Computed values

At the r2SCAN meta-GGA level, Cd2ZnI6 (P-31m) shows a bulk modulus of 13 GPa.

According to GLLB-SC, PdPt2P6 (P21/c) has a calculated excess of the least direct gap over the band gap in GLLB-SC of 0.17 eV.

According to r2SCAN+rVV10, BiTeBr (P3m1) has a lattice thermal conductivity along a at 300 K by the Boltzmann equation in r2SCAN of 3.02 W/(m K), a lattice thermal conductivity along b at 300 K by the Boltzmann equation in r2SCAN of 3.02 W/(m K), a lattice thermal conductivity along c at 300 K by the Boltzmann equation in r2SCAN of 0.80 W/(m K), a free path beyond which half of the heat is carried at 300 K by the Boltzmann equation in r2SCAN of 19.9 nm, a mean lattice thermal conductivity with one isotope of each element at 300 K by the Boltzmann equation in r2SCAN of 2.29 W/(m K) and a share of the heat-carrying phonons' scattering that is by four-phonon collisions at 300 K by the Boltzmann equation in r2SCAN of 11.0 %. Experimentally, it has a thermal conductivity of 1.3 W/(m K) (295 K, less the electrons' part, experimental lattice part).

According to HSEsol, Ge11Si3Se20S8 (P222) has a volume of 39.6 Å³/atom.

According to r2SCAN meta-GGA, YTa2NbO6 (Cmcm) has a formation energy of -2.98 eV/atom.

According to r2SCAN+rVV10, SnPo (R3m) has a magnetic moment of 0.00 μB/atom.

At the r2SCAN meta-GGA level, AgCd2Te2I (Cmc21) shows a magnetic moment of 0.00 μB/atom.

At the r2SCAN+rVV10 level, the (110) surface of CsTmCoS3 (Cmcm) shows a surface energy of 0.67 J/m2.